| crystal | symmetry | system | functional | remark | atomic volume [A^3/atom] | observed |
|---|---|---|---|---|---|---|
| Mg4Pd6SnPb intermetallic | C2/m, monoclinic | - | HSE06 hybrid DFT | - | 16.8 | - |
| chromium boride (Cr2B3) | Cmcm, orthorhombic | under uniaxial strain of -0.5% in the [010] direction | GGA-PBEsol | - | 7.6 | unstrained Cr2B3 (Cmcm): volume = 8.10 Å³/atom (diffraction) |
| Ca4As2ClI | R-3m, rhombohedral | - | r2SCAN meta-GGA | - | 28.9 | - |
| cesium zinc bismuth arsenide (CsZn4Bi2As) | P4/mmm, tetragonal | - | PET-OMat-S (machine-learned potential) | - | 28.9 | - |
| vanadium cobalt silicide (VCoSi) | R-3m, rhombohedral | - | GGA-PBEsol | - | 13.2 | VCoSi (Pnma): volume = 12.23 Å³/atom (293 K, diffraction) |
| C4Cl3CoO4Si | R3, rhombohedral | under uniaxial strain of -1.5% in the [11-20] direction | r²SCAN+rVV10 | - | 18.4 | - |
| magnesium zinc cadmium oxide (Mg4ZnCdO6) | C2, monoclinic | under uniaxial strain of +1% in the [010] direction | r2SCAN meta-GGA | - | 10.1 | - |
| TaNbW2 intermetallic | Pmmm, orthorhombic | biaxially strained by -1.5% in the (001) plane | GGA-PBEsol | - | 16.2 | - |
| hafnium zirconium vanadium nitride (Hf2ZrVN4) | Pmmm, orthorhombic | - | MACE-MPA-0 (machine-learned potential) | - | 11.2 | - |
| Cd4SSeTe2 | Amm2, orthorhombic | - | PET-OMat-S (machine-learned potential) | - | 32.0 | - |
| tetragonal chromium monoboride | - | at a pressure of 10 GPa | SevenNet-l3i5 (machine-learned potential) | - | 8.1 | CrB (Cmcm) at ambient pressure: volume = 8.55 Å³/atom (diffraction) |
| IrMn | P4/mmm | - | MACE-MPA-0 (machine-learned potential) | - | 13.7 | volume = 13.53 Å³/atom (diffraction) |
| CsKNH5 | Cm | - | r2SCAN meta-GGA | - | 18.1 | - |
| hafnium osmium palladium phosphide (Hf2OsPdP2) | P-4m2, tetragonal | - | HSE06 hybrid DFT | - | 17.6 | - |
| scandium gallium aluminum nitride (ScGa2AlN4) | Pm, monoclinic | - | r2SCAN meta-GGA | - | 11.9 | - |
| Na2La2SbCl5 | I4/mmm | - | rev-vdW-DF2 | - | 34.0 | - |
| Sb2O3 (diantimony trioxide) | P2_1/m, monoclinic | at a pressure of 6 GPa | PET-OMat-S+D3(BJ) (machine-learned potential) | - | 14.8 | Sb2O3 (Fd-3m) at ambient pressure: volume = 17.17 Å³/atom (diffraction) |
| PdO2F2 | P-1, triclinic | at a pressure of 1 GPa | rev-vdW-DF2 | - | 12.4 | - |
| chromium cobalt nickel boride (Cr4CoNiB4) | Pmmm, orthorhombic | biaxially strained by -2% in the (100) plane | MACE-MPA-0 (machine-learned potential) | - | 8.5 | - |
| BNH2 | P43212 | at 2 GPa | PET-MAD-S 1.6+D3(BJ) (machine-learned potential) | - | 8.2 | BNH2 (P43212) at ambient pressure: volume = 10.14 Å³/atom (diffraction) |
| tin lead selenide (SnPb4Se5) | R-3m, rhombohedral | - | MACE-MPA-0 (machine-learned potential) | - | 29.7 | - |
| magnesium ruthenium iron oxide (Mg2RuFeO6) | R3, rhombohedral | R3-type order, 23% pairs of dissimilar atoms | GGA-PBEsol | doubtful | 10.2 | - |
| magnetite (ferrosoferric oxide) | Fd-3m, cubic | - | r2SCAN meta-GGA | - | 10.4 | volume = 10.58 Å³/atom (diffraction) |
| HfNb3Si2Ge2 | Pm, monoclinic | - | GGA-PBEsol | - | 16.1 | - |
| AlNi7 intermetallic | P2/m, monoclinic | - | GGA-PBEsol | - | 10.7 | - |
| B1-molybdenum mononitride | Fm-3m, cubic | - | MS2 | - | 10.1 | MoN (P63mc): volume = 10.01 Å³/atom (diffraction) |
| Sc5Ag4Cd | P4/mmm | - | OFR2 | - | 19.9 | - |
| BiScO3 (bismuth scandium oxide) | R3c, rhombohedral | - | MACE-MPA-0 (machine-learned potential) | - | 14.2 | BiScO3 (C2): volume = 13.73 Å³/atom (diffraction) |
| TlPbI2Br | Pmmm, orthorhombic | at a pressure of 2 GPa | r2SCAN meta-GGA | - | 39.2 | - |
| Ti3Co2Ni | C2/c | -0.75% uniaxial strain along [001] | MACE-MPA-0 (machine-learned potential) | - | 13.5 | - |
| Sm4SbSe3 | I4/mmm, tetragonal | biaxially strained by -3% in the (001) plane | GGA-PBEsol | - | 26.2 | - |
| Sc2Se3 (scandium sesquiselenide) | Fddd, orthorhombic | under uniaxial strain of +3% in the [001] direction | GGA-PBEsol | - | 23.5 | - |